Computed values

Compound	Symmetry	Case	Method	Average volume per atom [Å^3/atom]	measured
Al3TaHfC4	P-6m2	-0.8% uniaxial strain along [1-100]	SevenNet-l3i5 (machine-learned potential)	11.5	-
CaHgGeSb2	P-6m2	-0.8% biaxial strain in the (0001) plane	r²SCAN	30.6	-
MoNbS3Se	P3m1	+2.4% biaxial strain in the (10-10) plane	GFN1-xTB (tight binding)	18.0	-
BN	P-6m2	-	vdW-DF-cx	8.6	BN (F-43m): volume = 5.91 Å³/atom (diffraction)